Simulation summary

crystal; symmetry; case; theory; remark; result; experimental value
half-Heusler ZrIrSb; -; -; HSE; without LO-TO splitting; highest-frequency Γ mode without LO–TO splitting 208 cm^-1; -
Zn2GeO4; Imma; -; r²SCANh; -; calculated direct gap Eg,dir 2.801 eV; Zn2GeO4 (R-3): band gap = 4.4 eV (powder, diffuse reflectance)
CsSrScI6; P312; -; PET-OMAD-S (machine-learned potential); -; "C44 3.22 GPa; Hill-averaged Poisson ratio 0.386; longitudinal wave velocity of the polycrystalline aggregate 1.785 km/s; aggregate shear-wave velocity VS 0.769 km/s; Debye temperature derived from elastic moduli 70.08 K"; -
Ba1 Pt1 Sn3; I4mm; lattice parameters set to BaPtGe3 values; r²SCAN; -; "average nearest-neighbor distance 2.673 Å; average distance from the Sn site to its first coordination shell 2.692 Å"; -